Sn₄Co₃ (R-3m), on the lattice of Rh3Sn4; HSE06; magnetic moment 0.60 μB per atom
V₅Si (Cmmm); r2SCAN; enthalpy of formation -0.28 eV atom⁻¹
InMoHf₂ (P4/mmm); LDA; cell volume per atom 18.8 Å³/atom
CaBa₃Se₄ (P4/mmm); HSE06; calculated lowest direct band-gap energy E_dir 2.776 eV; Hill shear modulus 24.03 GPa; E_Hill 60.10 GPa; elastic constant C11 69.70 GPa; elastic constant C12 34.42 GPa; elastic constant C13 15.72 GPa
Ga2Si2P3Br3, sheet; GW (G₀W₀@r2SCAN); calculated lowest direct band-gap energy E_dir 3.788 eV
Hg₃MgSe₄ (Fmm2); LDA; calculated VBM–CBM gap 0.00 eV
Zn₂HgMgO₄ (I-42m); HSE06 (remark: doubtful: it includes the strain energy of another functional's geometry); enthalpy of formation -1.47 eV atom⁻¹
C₈H₆CrO₄ (P-1); r2SCAN+rVV10; lattice constant a 6.265 Å; unit cell dimension b 6.576 Å; cell length c 10.79 Å; calculated density 1.748 g cm⁻³; avg. NN distance rNN 1.151 Å; vs measured: a = 6.401, b = 6.767, c = 11.064 Å (single crystal, 137 K, single-crystal X-ray diffraction, on the paper's own axes)
Bi₂Pb₂S₇ (Imma); r2SCAN; calculated density 5.985 g cm⁻³; avg. NN distance rNN 2.640 Å; lattice constant a 10.41 Å; unit cell dimension b 10.93 Å; cell length c 10.31 Å; mean distance d_avg of the 8 nearest atoms from the Pb site 3.075 Å
CdBH₅ (C2/c), -1.5% biaxial strain in the (001) plane, other dimensions held; PBEsol; directionally averaged hole effective mass (harmonic mean) 0.762 m_0; E_strain 1.158 meV atom⁻¹; mean biaxial stress (tension positive) -0.715 GPa
Al₃Au₂ (P-3m1); HSE06; DOS within ~0.2 eV of EF 0.251 states/eV per atom
ZrCuPO₅ (C2/c); PBEsol; cell volume per atom 13.1 Å³/atom
Ag2GeSiTe4 (Fmm2), +2% uniaxial strain along [001], other dimensions held; HSE06; calculated lowest direct band-gap energy E_dir 0.675 eV
HfPbS₃ (R3c); PBEsol; cell volume per atom 23.3 Å³/atom; vs measured: HfPbS3 (Pnma): volume 23.40 Å³/atom (diffraction)
Pd9AgBi2 (P4/mmm), at 4 GPa; vdW-DF-C09; DOS within ~0.4 eV of EF 0.637 states/eV per atom
SiO2 (P6222), -2.4% uniaxial strain along [0001]; MACE-MPA-0 (machine-learned potential); cell volume per atom 13.9 Å³/atom; vs measured: unstrained SiO2 (P6222): volume 13.23 Å³/atom (diffraction)
ZnSn₂MgTe₄ (P2/m); PET-MAD-S 1.6 (machine-learned potential) (remark: without LO-TO splitting); maximum zone-center phonon frequency (no LO-TO splitting) 194 cm⁻¹
C₂₈H₂₂O₂S₄ (P2₁/c), at 2 GPa; r2SCAN+D3(BJ); volume change -10.72 %
MoSrTeO₆ (P312); PBEsol (remark: without LO-TO splitting); maximum zone-center phonon frequency (no LO-TO splitting) 695 cm⁻¹
BAlPSb (Pmm2); r2SCAN (remark: doubtful); E − E(P-4m2 ordering) 36.31 meV atom⁻¹
Zr2Au4Cd3 (P-3m1); PBEsol; K0 129 GPa
SnSiTe₃ (P-31m), +1.5% biaxial strain in the (0001) plane, other dimensions held; rev-vdW-DF2; DOS within ~0.2 eV of EF 0.455 states/eV per atom; E_strain 3.232 meV atom⁻¹; mean biaxial stress (tension positive) 1.104 GPa
Al₃Ga₄P₄As₃ (R3m); HSE06; calculated lowest direct band-gap energy E_dir 2.098 eV
C22H19NOSe (P1), at 2 GPa; r2SCAN+D3(BJ); maximum first-shell O–neighbour separation r_max 1.226 Å
Co₄CdMg₂O₇ (R3m); SOGGA; DOS within ~0.4 eV of EF 0.744 states/eV per atom; spin polarization near EF -72.98 %; maximum local spin moment 2.541 Bohr magnetons
V₃C (Cmcm); mBEEF; DOS within ~0.2 eV of EF 0.497 states/eV per atom
C₅H₅FIN (P2₁/m), at 4.5 GPa; mBJ (remark: doubtful); directionally averaged hole effective mass (harmonic mean) 2.133 m_0
RhIrFe₄Si₂ (P-4m2); vdW-DF-cx; calculated VBM–CBM gap 0.00 eV
La3YBiSb3 (Amm2); PET-OMat-S (machine-learned potential); enthalpy of formation -1.17 eV atom⁻¹
Ca₄SbAsBr₂ (I-4m2); r2SCAN; Debye temperature from elastic constants 250.2 K
Al₂GaB₂P₅ (R3m), on the lattice of GaAl2B2As5; PBEsol; strong-absorption edge at α = 10 × 10⁴ cm⁻¹ 2.331 eV; R(589 nm) 35.77 %; refractive index at 589 nm 3.957; 589 nm extinction coefficient 0.264; refractive index at 193 nm 1.284; 193 nm extinction coefficient 2.705
NbRb₃O₄ (I-42m); SevenNet-l3i5 (machine-learned potential); cell volume per atom 25.1 Å³/atom